Calculated properties

1. Ag<sub>3</sub>GaLa<sub>2</sub> (space group Pmm2): DFT-r2SCAN V/N 24.3 Å³ per atom
2. AsHSe<sub>4</sub>Tl<sub>2</sub> (space group P1): r2SCAN+rVV10 V/N 26.0 Å³ per atom
3. Ir<sub>5</sub>W<sub>3</sub> (space group Cmmm): DFT-r2SCAN V/N 14.7 Å³ per atom
4. C5H9NOS (space group P21/c): r2SCAN+rVV10 V/N 9.7 Å³ per atom; vs observed: volume 10.31 Å³/atom (213 K, diffraction)
5. CrF<sub>6</sub>Na<sub>2</sub>Rb (space group P2<sub>1</sub>/c): r2SCAN+U V/N 14.6 Å³ per atom
6. Ca<sub>7</sub>CrMn<sub>7</sub>O<sub>21</sub>Sr (space group P1): r2SCAN+U V/N 12.0 Å³ per atom
7. InRh<sub>4</sub>Te<sub>8</sub> (space group F-43m): r2SCAN+rVV10 V/N 27.8 Å³ per atom
8. Sr2Pb2SmCu3O8 (space group P4/mmm): r2SCAN+U V/N 14.5 Å³ per atom